- Al₃MnTa₂ (R3̄m): r2SCAN meta-GGA volume 15 Å³ per atom
- lead sesquioxide (Pb₂O₃) (P2₁/c): r2SCAN meta-GGA volume 16 Å³ per atom [measured: volume = 15.28 Å³/atom (diffraction)]
- K2BaSb2O7 (I4/mmm): r2SCAN meta-GGA volume 15 Å³ per atom
- Ni₃Fe₇ (P4/mmm): r2SCAN meta-GGA volume 11 Å³ per atom
- Fe₁₁O₁₂ (P1̄): r2SCAN+U volume 10 Å³ per atom
- Ti₂AsH (Cmcm): r2SCAN meta-GGA volume 13 Å³ per atom
- AlAgSeS (Pmm2): r2SCAN+rVV10 volume 23 Å³ per atom
- TaGe (P2₁3): r2SCAN meta-GGA volume 17 Å³ per atom
- PaMn₃O₆ (P1): r2SCAN meta-GGA volume 12 Å³ per atom
- NbCaO₄ (P1̄): HSEsol volume 14 Å³ per atom
- Fe₅B₂ (C2/c): r2SCAN meta-GGA volume 10 Å³ per atom
- Fe2Co2Al (R-3m): r2SCAN meta-GGA volume 11 Å³ per atom
- Zn₃Sr₂Si (Cm): r2SCAN meta-GGA volume 23 Å³ per atom
- Li4Fe3AlO8 (R-3m): HSE06 hybrid DFT volume 9 Å³ per atom
- Ni₂Y₅As (I4/mcm): r2SCAN meta-GGA volume 23 Å³ per atom
- Zn₉Cu₂Ca (I4₁/amd): r2SCAN meta-GGA volume 15 Å³ per atom
- Zn3BeSe4 (P-43m): r2SCAN+rVV10 volume 21 Å³ per atom
- YLiAsH (P4/nmm): r2SCAN+rVV10 volume 15 Å³ per atom
- inverse Heusler GaCoFe₂: r2SCAN meta-GGA volume 12 Å³ per atom [measured: GaCoFe2 (Fm-3m): volume = 11.99 Å³/atom (diffraction)]
- CrBa₃O₆ (Cmc2₁): HSE06 hybrid DFT volume 21 Å³ per atom
- Sc3MgCu4 (R-3m): r2SCAN meta-GGA volume 16 Å³ per atom
- lead orthovanadate (Pb₃V₂O₈) (R3̄m): r2SCAN+rVV10 volume 14 Å³ per atom [measured: volume = 16.27 Å³/atom (diffraction)]
- Cs₃OCl (Pm3̄m): r2SCAN meta-GGA volume 38 Å³ per atom [measured: Cs3OCl (Pnma): volume = 34.30 Å³/atom (diffraction)]
- NiB₄ (R3̄m): r2SCAN meta-GGA volume 7 Å³ per atom
- hexagonal perovskite cesium magnesium trichloride: r2SCAN+U volume 29 Å³ per atom
- RhLaGe₂ (Cmcm): r2SCAN meta-GGA volume 21 Å³ per atom
- CaAsP2 (P-1): r2SCAN meta-GGA volume 21 Å³ per atom
- Cd₄Cu₂Sr₉O₁₄ (C2/m): HSE06 hybrid DFT volume 17 Å³ per atom
- AlCaLiN₂ (P2₁/c): r2SCAN meta-GGA volume 11 Å³ per atom
- Ga₉Ca₃Li₂ (Immm): r2SCAN meta-GGA volume 19 Å³ per atom
- SiB3 (Imma): r2SCAN meta-GGA volume 10 Å³ per atom
- niobium tetratelluride (NbTe₄) (P4/mcc): r2SCAN+rVV10 volume 29 Å³ per atom [measured: volume = 28.88 Å³/atom (diffraction)]